Compound	Symmetry	Method	Volume per atom [Å3/atom]	observed
hexagonal BaAlSi	P-6m2	DFT-r2SCAN	27.9	-
monoclinic C8H14N2O5	Cc	r2SCAN+rVV10	8.3	-
monoclinic Y5NiS4	C2/m	DFT-r2SCAN	21.5	-
YMgCuGa	F-43m	DFT-r2SCAN	19.0	-
Tl3HfSb3Se8	R-3m	r2SCAN+rVV10	29.2	-
KNi(SO4)F	Pna21	r2SCAN+U	13.8	volume 13.74 Å³/atom (295 K, diffraction)
monoclinic C11H9N3O2	P21	r2SCAN+rVV10	9.2	-
rhombohedral BaAu4Ga2Al	R-3m	DFT-r2SCAN	21.2	-
rhombohedral YMgNi4Sn2	R-3m	DFT-r2SCAN	16.0	-
ZnBeTe2	Cm	r2SCAN+rVV10	25.1	-
orthorhombic Ti2C	Pbcn	DFT-r2SCAN	13.0	-
Ba2RhPd	P21/m	DFT-r2SCAN	30.8	-
rhombohedral CsPdF6	R-3m	DFT-r2SCAN	18.0	-
Y4Sc	I4/mmm	DFT-r2SCAN	31.6	-
monoclinic Cs2GeTe3	C2/m	r2SCAN+rVV10	44.0	-
orthorhombic Y3Ni2Zn9	Immm	DFT-r2SCAN	16.8	-